First-principles data

* B8 MgTe: MS-B86bl computed Eg (direct) 2.612 eV [expt.: MgTe (F-43m): band gap 3.6 eV]
* As1 Cl6 Cs1 (No. 216): WC computed Eg (direct) 1.222 eV
* C10H10AuN2S8 (No. 2): GW (G₀W₀@r2SCAN) (remark: doubtful) computed Eg (direct) 0.913 eV
* Hf3Se5Te (R3): PBEsol0 computed Eg (direct) 2.345 eV
* YLuAl2O6 (P-3m1): CAM-B3LYP computed Eg (direct) 8.994 eV
* Pt1 S4 Sn1 (No. 12): DFT-HSE06 computed Eg (direct) 2.394 eV
* Ag4CuCl5 (R3m), +0.8% biaxial strain in the (0001) plane: AM05 computed Eg (direct) 0.644 eV
* Hf2 S5 Se3 Sn2 (No. 6), on the lattice of Hf2Ti2S5Se3: r2SCAN+D3(BJ) (remark: doubtful: the gap is so narrow that the bands may be crossed or inverted) computed Eg (direct) 0.888 eV
* K1 Lu1 Te4 (No. 125): DFT-HSE06 computed Eg (direct) 1.469 eV
* B3 Ga4 Sb7 (No. 146): DD-r2SCANH computed Eg (direct) 1.442 eV
* Hf2 Nb1 O8 Sc1 (No. 119), on the lattice of AlHf2NbO8: DFT-HSE06 computed Eg (direct) 4.583 eV, hole effective mass (harmonic mean over directions) 2.816 m_0
* nevskite (BiSe): HSE06+D3(BJ) (remark: doubtful: the k-points may have missed a band edge, or a crossing of bands) computed Eg (direct) 0.162 eV